Computed values

When In2GaAlO6 (P-6m2) (-1% biaxial strain in the (0001) plane) is calculated with r2SCAN meta-GGA, the theoretical minimum direct energy gap is 2.913 eV.
We ran PBE0@PBE on ZrI₄ (C2/c, monoclinic) (-2.25% biaxial strain in (001), no Poisson relaxation) and found that its theoretical minimum direct energy gap is 3.424 eV.
When Sc₃GaN₄ (Pmmm, orthorhombic) is calculated with HSE06 hybrid DFT, the theoretical minimum direct energy gap is 1.564 eV.
We ran optB88-vdW on Ba4Nb2O9 (P63/m) (+0.8% biaxial strain in the (0001) plane) and found that its theoretical minimum direct energy gap is 3.630 eV.
When Cd₄SSeTe₂ (P3m1, trigonal) (ε_[0001] = -1%, uniaxial) is calculated with revPBE, the theoretical minimum direct energy gap is 0.357 eV.
We ran GW (G0W0 from PBE) on 2H-WSe₂ (remark: doubtful) and found that its theoretical minimum direct energy gap is 2.008 eV. In the lab, it shows a smallest direct gap of 1.69 eV (as the energy of the A exciton, extrapolated to 0 K, by reflectance contrast spectroscopy, on a flake 20 nm thick).
We ran WC on ScAl₃N₄ (Pm3̄m, cubic) (under an applied pressure of 8 GPa) and found that its theoretical minimum direct energy gap is 1.952 eV.
We ran GW (G0W0 from PBE) on MgHgZnS₃ (P3m1, trigonal) (-2.4% biaxial strain in (0001), no Poisson relaxation) and found that its theoretical minimum direct energy gap is 1.713 eV.
We ran GGA-PBEsol on GeSi₇C₈ (P3m1, trigonal) and found that its theoretical minimum direct energy gap is 3.225 eV.
When HfZr₃O₈ (Amm2, orthorhombic) (under biaxial strain of -3% in the (001) plane) is calculated with vdW-DF-cx, the theoretical minimum direct energy gap is 4.430 eV.
When Ca₂TiSnO₆ (P4/mmm, tetragonal) is calculated with PBEsol+U, the theoretical minimum direct energy gap is 2.901 eV.
We ran GGA-PBEsol on InGaO₃ (R3̄, rhombohedral) and found that its theoretical minimum direct energy gap is 1.627 eV. As measured, InGaO3 (β-Ga2O3 type, C2/m) has a band gap of 3.3 eV (approximate).